DFT results

SevenNet-l3i5 (machine-learned potential) gives cubic VFeIrGe (F$\bar{4}$3m) (remark: not the ground state; without LO-TO splitting) a highest Γ-point phonon frequency of 218 cm⁻¹.
GFN1-xTB (tight binding) predicts that monoclinic HfSi$_5$N$_8$ (Pm) (remark: without LO-TO splitting) has a highest Γ-point phonon frequency of 964 cm⁻¹.
PET-MAD-S 1.6 (machine-learned potential) gives TaMo3N4 (P2/m) (remark: without LO-TO splitting) a highest Γ-point phonon frequency of 543 cm⁻¹.
r2SCAN predicts that cubic AuPd$_3$ (Pm$\bar{3}$m) (cell parameters taken from AuCu$_3$) (remark: without LO-TO splitting) has a highest Γ-point phonon frequency of 301 cm⁻¹.
PBE gives marcasite-type iron diphosphide (remark: without LO-TO splitting) a highest Γ-point phonon frequency of 477 cm⁻¹.
MACE-MPA-0 (machine-learned potential) gives hexagonal LiBaP (P$\bar{6}$2m) (remark: without LO-TO splitting) a highest Γ-point phonon frequency of 257 cm⁻¹.
PBE predicts that defect chalcopyrite CdAl2Te4 (I-4) (remark: without LO-TO splitting) has a highest Γ-point phonon frequency of 314 cm⁻¹.
PBEsol gives orthorhombic ordered W$_{0.5}$Mo$_{0.5}$ (Cmme) (+0.8% biaxial strain parallel to (001)) (remark: without LO-TO splitting) a highest Γ-point phonon frequency of 257 cm⁻¹.
PBEsol gives cubic vanadium(IV) oxide (Fm$\bar{3}$m) (under 6 GPa) (remark: without LO-TO splitting) a highest Γ-point phonon frequency of 583 cm⁻¹. Experimentally, VO2 (low-temperature phase, P21/c) at ambient pressure has a highest zone-centre phonon of 710 cm⁻¹ (infrared-active, E perpendicular to a_m, infrared spectroscopy).
PBE predicts that cubic K$_2$TlIn (F$\bar{4}$3m) (remark: without LO-TO splitting) has a highest Γ-point phonon frequency of 123 cm⁻¹.
revPBE gives rock-salt silver monochloride (remark: without LO-TO splitting) a highest Γ-point phonon frequency of 72 cm⁻¹. As measured, AgCl (Fm-3m) has a highest zone-centre phonon of 119 cm⁻¹ (25 K, far-infrared reflection).
PBE+D3 gives trigonal Cd$_3$SeTe$_2$ (P3m1) (remark: without LO-TO splitting) a highest Γ-point phonon frequency of 182 cm⁻¹.
PBEsol predicts that TiCo2Al (P4/mmm) (remark: without LO-TO splitting) has a highest Γ-point phonon frequency of 401 cm⁻¹.
SevenNet-l3i5+D3(BJ) (machine-learned potential) gives rhombohedral ordered Sc$_{0.8}$In$_{0.2}$N (R$\bar{3}$m) (remark: without LO-TO splitting) a highest Γ-point phonon frequency of 689 cm⁻¹.
PET-OMat-S (machine-learned potential) predicts that tetragonal ordered W$_{0.75}$Mo$_{0.25}$O$_3$ (I4mm) (remark: without LO-TO splitting) has a highest Γ-point phonon frequency of 996 cm⁻¹.
PET-MAD-S 1.6 (machine-learned potential) gives Ba3Al2In2 (Immm) (remark: without LO-TO splitting) a highest Γ-point phonon frequency of 302 cm⁻¹.
PBE+D3 gives silver monoiodide-IV (+1.5% biaxial strain parallel to (001)) (remark: without LO-TO splitting) a highest Γ-point phonon frequency of 117 cm⁻¹. When AgI (P63mc) is measured, the highest zone-centre phonon is 112 cm⁻¹ (nanostructure, Raman scattering).
PBEsol gives KLiSe (P4/nmm) (-0.8% uniaxial strain along [100]) (remark: without LO-TO splitting) a highest Γ-point phonon frequency of 372 cm⁻¹.
r²SCAN+D3(BJ)-ATM gives monoclinic ordered MoSe$_{1.25}$Te$_{0.75}$ (Pm) (remark: without LO-TO splitting) a highest Γ-point phonon frequency of 336 cm⁻¹.
PET-OMat-S (machine-learned potential) gives hexagonal Y$_2$SSe$_2$ (P$\bar{6}$m2) (remark: without LO-TO splitting) a highest Γ-point phonon frequency of 363 cm⁻¹.
MACE-MPA-0 (machine-learned potential) predicts that ScNbO4 (P-4m2) (on the lattice of YNbO4) (remark: without LO-TO splitting) has a highest Γ-point phonon frequency of 557 cm⁻¹.
LDA predicts that cubic iron monoarsenide (F$\bar{4}$3m) (remark: without LO-TO splitting) has a highest Γ-point phonon frequency of 346 cm⁻¹.
r2SCAN predicts that rosiaite-type strontium metaantimonate (remark: without LO-TO splitting) has a highest Γ-point phonon frequency of 666 cm⁻¹.
PBEsol predicts that trigonal In$_3$AlGa$_2$N$_6$ (P31m) (remark: without LO-TO splitting) has a highest Γ-point phonon frequency of 692 cm⁻¹.
r2SCAN predicts that trigonal GaAl$_2$As$_3$ (P3m1) (+1.2% biaxial strain parallel to (0001)) (remark: without LO-TO splitting) has a highest Γ-point phonon frequency of 374 cm⁻¹.
PET-OMAD-S (machine-learned potential) predicts that tetragonal RuCu$_2$Al$_6$ (I4/mmm) (remark: without LO-TO splitting) has a highest Γ-point phonon frequency of 318 cm⁻¹.
PBEsol predicts that rhombohedral LaAgO$_2$ (R$\bar{3}$m) (uniaxial [0001] strain of -2%) (remark: without LO-TO splitting) has a highest Γ-point phonon frequency of 597 cm⁻¹.
PBEsol gives a nanosheet of hafnium(IV) sulfide (uniaxial strain of +3% in the sheet plane, transverse to the shortest primitive vector, no Poisson relaxation) (remark: without LO-TO splitting) a highest Γ-point phonon frequency of 316 cm⁻¹.
rVV10 gives rhombohedral MoSTe (R3m) (+2% strain along the [1$\bar{1}$00] axis, no transverse cell relaxation) (remark: without LO-TO splitting) a highest Γ-point phonon frequency of 385 cm⁻¹.
PBEsol gives rhombohedral BST 50/50 (R3m) (biaxially strained by +2% in the (0001) plane, cell otherwise fixed) (remark: without LO-TO splitting) a highest Γ-point phonon frequency of 766 cm⁻¹.
PBEsol predicts that tetragonal Pb$_2$TiSnO$_6$ (I4mm) (remark: without LO-TO splitting) has a highest Γ-point phonon frequency of 780 cm⁻¹.
PBEsol predicts that Zn3SSe2 (I-4m2) (remark: without LO-TO splitting) has a highest Γ-point phonon frequency of 295 cm⁻¹.